First-principles data

Experiment gives BiTaO4 (Pnna) a volume of 13.72 Å³/atom (diffraction). With PBEsol, we obtain for bismuth orthotantalate in Cmmm a cell volume per atom of 14.1 Å3/atom.

Calculations on B5P3As2 in R3m with LDA (remark: doubtful: it includes the strain energy of another functional's geometry) yield a ΔEf of -0.26 eV atom⁻¹.

When AgBr (Fm-3m) is measured, the band gap is 2.6 eV. Calculations on B1 silver(I) bromide with PBEsol yield a calculated electronic band gap of 0.79 eV.

Calculations on HfTaNb2C4 in Cmmm (at 1.5 GPa) with r2SCAN yield a cell volume per atom of 11.4 Å3/atom.

With PBE, we obtain for MoNbTi₂Si₄ in Pmm2 a ΔEf of -0.40 eV atom⁻¹.

Calculations on CsCl-type caesium bromide in Pm3̄m with PET-MAD-S 1.6 (machine-learned potential) yield a cell volume per atom of 40.4 Å3/atom.

Calculations on Y₄As₂O₃ in P6̄m2 with MACE-MPA-0+D3(BJ) (machine-learned potential) yield a polycrystalline shear modulus in the Voigt-Reuss-Hill approximation of 20.71 GPa, an aggregate Young's modulus Y (VRH) of 58.23 GPa, an elastic constant C11 of 146.5 GPa, an elastic constant C12 of 78.06 GPa, an elastic constant C13 of 71.07 GPa and an elastic constant C33 of 195.4 GPa.

Calculations on Al₃Ag₉V₂ in P3̄m1 with PBE yield a unit-cell edge length a of 5.788 Å and a unit-cell edge length c of 9.063 Å.

Calculations on Mo₃WSe₈ in P6̄m2 with rev-vdW-DF2 yield a hole effective mass (harmonic mean over directions) of 1.016 m0.

With SevenNet-l3i5+D3(BJ) (machine-learned potential), we obtain for Mg₂GeSiO₆ in Cc a cell volume per atom of 11.4 Å3/atom.

Calculations on hexagonal-diamond germanium with HSE06 yield a calculated electronic band gap of 0.30 eV.

With PBE, we obtain for LuDy2Fe4Ge4 in Immm a unit-cell edge length a of 4.156 Å, a unit-cell edge length b of 6.721 Å and a unit-cell edge length c of 13.43 Å.

Calculations on TiGe₃Si₂N₈ in Pm with PET-MAD-S 1.6 (machine-learned potential) yield a ΔEf of -0.76 eV atom⁻¹.

Calculations on Ti₂ZrPb₃O₉ in Pmm2 ((010) biaxial strain, ε = +2%) with r2SCAN yield a hole effective mass (harmonic mean over directions) of 0.555 m0, an energy relative to the unstrained structure of 4.962 meV atom⁻¹ and an average in-plane stress (tensile positive) of 3.051 GPa.

With PBE, we obtain for Co₃Mn in Pm3̄m (with the lattice vectors of IrCo₃) (remark: without LO-TO splitting) a highest Γ-point phonon frequency of 270 cm^-1.

Calculations on Ni₂PF in P3m1 with PBE yield a calculated electronic band gap of 0.00 eV.

With PBEsol, we obtain for Ga₃In₂N₅ in R3̄m a ρ of 7.916 g/cm³, a mean distance to the closest neighbouring atom of 2.184 Å, a unit-cell edge length a of 3.108 Å, a unit-cell edge length c of 38.27 Å and an average distance from the Ga site to its 6 nearest neighbors of 2.154 Å.

Calculations on AlScY₂N₄ in P2/m with PBEsol yield a calculated minimum direct energy gap of 0.154 eV.

When MnAs (P63/mmc) is measured, the density is 6.18 g/cm³ and a = 3.71, c = 5.69 Å (NiAs type). With r2SCAN, we obtain for α-manganese monoarsenide in P6₃/mmc a ρ of 6.215 g/cm³, a mean distance to the closest neighbouring atom of 2.591 Å, a unit-cell edge length a of 3.746 Å, a unit-cell edge length c of 5.711 Å and an average distance from the As site to its 6 nearest neighbors of 2.591 Å.

Calculations on VGaC₂ in Cm ((001) biaxial strain, ε = +3%) with r2SCAN yield an effective mass of electrons of 1.23 m0.

Calculations on CdSSe₄ in Pmn2₁ with rev-vdW-DF2 yield a unit-cell edge length a of 7.677 Å, a unit-cell edge length b of 7.110 Å, a unit-cell edge length c of 6.966 Å, a ρ of 4.021 g/cm³ and a mean distance to the closest neighbouring atom of 2.385 Å.

With rev-vdW-DF2, we obtain for SnGe₃S₄ in Pm a cell volume per atom of 21.9 Å3/atom.

Calculations on a nanosheet of GeBi₂Te₄ with PBE yield an electron affinity χ of 4.14 eV.

With PBEsol, we obtain for Re3V3Pt2 in P-6m2 (on the lattice of Re3Mn3Pt2) a density of states within about 0.2 eV of the Fermi energy of 1.100 states/eV per atom.

With PBEsol, we obtain for W7Nb in P-4m2 a ΔEf of 0.07 eV atom⁻¹.

Calculations on fcc platinum with PBEsol yield a density of states within about 0.2 eV of the Fermi energy of 1.783 states/eV per atom and an average Fermi velocity of 4.316 10⁵ m/s.

Calculations on Zn₄CdMgO₆ in P2/m (ε_biax = +1.6% in the (001) plane, all other strains zero) with r2SCAN (remark: doubtful) yield a hole effective mass (harmonic mean over directions) of 0.757 m0.

With WC, we obtain for In2NP in P-3m1 (remark: doubtful) an average Fermi velocity of 6.667 10⁵ m/s.

With PBE, we obtain for ZnLi₂OSe in P4/mmm ([100] axis strained uniaxially by +2.4%) a cell volume per atom of 13.1 Å3/atom.

Calculations on RuTiSr₂O₆ in P4/mmm ((001) biaxial strain, ε = +0.75%) with PET-OMAD-S (machine-learned potential) yield an energy relative to the unstrained structure of 1.376 meV atom⁻¹ and an average in-plane stress (tensile positive) of 2.470 GPa.

With LDA, we obtain for BaSrCuO3 in Imm2 (-1.5% biaxial strain in the (001) plane) a density of states within about 0.2 eV of the Fermi energy of 0.120 states/eV per atom.

Calculations on cubic perovskite barium titanium oxide (under +3.6% shear between [001] and [110]) with PET-OMat-S (machine-learned potential) yield an energy relative to the unstrained structure of 6.351 meV atom⁻¹ and a tangential stress of 4.301 GPa.